First-principles data

| Formula | Space group | Case | Functional | Remark | Result | measured |
|---|---|---|---|---|---|---|
| rhombohedral PbCdF$_6$ | R-3 | - | DFT-PBEsol | - | formation energy -1.85 eV/atom | - |
| half-Heusler BiPdSc | F-43m | - | DFT-HSE06 | doubtful: it includes the strain energy of another functional's geometry | formation energy -1.05 eV/atom | - |
| tetragonal Sn$_2$ZnY | P4/nmm | -1% biaxial strain in the (001) plane | MACE-MPA-0 (machine-learned potential) | - | energy relative to the unstrained cell 1.772 meV/atom; mean in-plane stress, positive in tension -1.229 GPa | - |
| Ti2SnC | R3m | - | PET-OMat-S (machine-learned potential) | - | formation energy -0.73 eV/atom | - |
| monoclinic SnGeSi$_2$O$_8$ | P2/m | - | r2SCAN+rVV10 | - | volume 9.1 Å³/atom | - |
| 4H-germanium | - | +3.6% biaxial strain in the (11-20) plane | DFT-r2SCAN | without LO-TO splitting | highest zone-center phonon frequency 282 cm-1 | unstrained Ge (diamond, Fd-3m): highest zone-centre phonon 300.6 cm⁻¹ (Raman) |
| monoclinic Mg$_2$Te$_3$O | P2$_1$ | - | DFT (LDA) | - | formation energy -1.07 eV/atom | - |
| KTaO3 | Pm-3m | started as P4mm | PET-OMAD-S (machine-learned potential) | - | shear modulus (Hill average) 119.9 GPa; Young's modulus (Hill average) 297.9 GPa; elastic constant C11 428.9 GPa; elastic constant C12 74.64 GPa; elastic constant C44 91.88 GPa; energy relative to the Pm-3m structure 0.00 meV/atom | shear modulus 124 GPa, Young's modulus 316 GPa, C11 393.6 GPa, C12 102.7 GPa (cubic perovskite, single crystal, Brillouin scattering), C44 107.1 GPa |
| tetragonal Pb$_2$CdMgP$_4$ | I-4 | - | DFT (LDA) | - | volume 25.5 Å³/atom | - |
| trigonal CdLiNaO$_2$ | P3m1 | - | DFT-PBEsol | - | volume 12.4 Å³/atom | - |
| orthorhombic ordered Zr$_{0.25}$Ti$_{0.75}$C | Pmmm | - | DFT-PBEsol | - | density 5.513 g/cm³; mean distance to the nearest neighbour 2.169 Å; lattice constant a 3.109 Å; lattice constant b 4.407 Å; lattice constant c 6.219 Å; mean distance from the Ti site to its 6 nearest neighbours 2.188 Å | - |
| tetragonal K$_2$RbAgOI$_2$ | I4mm | - | r2SCAN+D3(BJ) | - | mean electron effective mass 0.39 m_e | - |
| trigonal Hg$_3$Cd$_3$S$_4$Se$_2$ | P3m1 | - | DFT-PBEsol | without LO-TO splitting | highest zone-center phonon frequency 285 cm-1 | - |
| cubic InAlNi | F-43m | - | HISS | - | volume 17.1 Å³/atom | - |
| hexagonal CSi$_3$ | P-6m2 | +0.75% biaxial strain in the (0001) plane | SCAN+rVV10 | - | calculated band gap 0.00 eV | - |
| tetragonal CdLi$_2$SiSe$_4$ | I-4 | - | DFT-PBEsol | without LO-TO splitting | highest zone-center phonon frequency 407 cm-1 | - |
| trigonal tristrontium diarsenide | P-3m1 | - | DFT-PBEsol | doubtful | static dielectric constant 17.7 | - |
| rhombohedral Sn$_3$Al$_3$Sr$_2$BaH$_3$ | R3 | - | DFT-r2SCAN | - | hole mass (harmonic mean over directions) 0.192 m_e | - |
| orthorhombic ordered Ga$_{0.2}$Al$_{0.8}$N | Immm | +1.5% uniaxial strain along [010] | DFT-r2SCAN | - | energy relative to the unstrained cell 1.832 meV/atom; uniaxial stress, positive in tension 4.689 GPa | - |
| trigonal Zr$_3$S$_5$Te | P3m1 | +3% uniaxial strain along [11-20] | r2SCAN+D3(BJ) | - | density of states within about 0.2 eV of the Fermi level 0.180 states/eV per atom; energy relative to the unstrained cell 7.605 meV/atom; uniaxial stress, positive in tension 3.325 GPa | - |
| orthorhombic NiPdSr | Imma | - | SCAN | - | density of states within about 0.2 eV of the Fermi level 0.657 states/eV per atom | - |
| rhombohedral AgTaTiC | R3m | - | PET-MAD-S 1.6 (machine-learned potential) | - | bulk modulus 153 GPa | - |
| trigonal Ta$_2$K$_3$SbO$_9$ | P-3m1 | - | DFT-PBEsol | - | volume 12.6 Å³/atom | - |
| Sn7Sb | I-42m | - | DFT-PBEsol | - | density 7.302 g/cm³; mean distance to the nearest neighbour 3.016 Å; lattice constant a 8.251 Å; lattice constant c 6.365 Å; mean distance from the Sb site to its 6 nearest neighbours 3.079 Å | - |
| Pb₃Zn₂SeSTe₃ | Cm, #8 | - | WC | doubtful: it includes the strain energy of another functional's geometry | formation energy -0.33 eV/atom | - |
| cubic titanium disulphide | Fd-3m | - | DFT-PBEsol | - | longitudinal speed of sound in a polycrystal 5.315 km/s; transverse speed of sound in a polycrystal 3.066 km/s; elastic Debye temperature 383.2 K | TiS2 (P-3m1): Debye temperature 234 K (calorimetric, from T^3 term, counting one atom per mole, low-temperature heat capacity) |
| CdHg3ZnS5 | R3m | - | DFT (LDA) | - | formation energy -0.46 eV/atom | - |
| monoclinic AlGa$_2$P$_2$As | Cm | +0.8% uniaxial strain along [100] | DFT-r2SCAN | - | static dielectric constant 11.3 | - |
| hexagonal BaSbSi | P-6m2 | - | DFT-HSE06 | - | calculated band gap 0.00 eV | - |
| rhombohedral CdPbSe$_2$ | R-3m | - | PET-MAD-S 1.6 (machine-learned potential) | without LO-TO splitting | highest zone-center phonon frequency 155 cm-1 | - |
| tetragonal SnCd$_3$Te$_4$ | I-42m | - | DFT-r2SCAN | without LO-TO splitting | highest zone-center phonon frequency 141 cm-1 | - |
| rhombohedral potassium azide | R-3m | - | MN12-SX | - | calculated smallest direct gap 4.739 eV | - |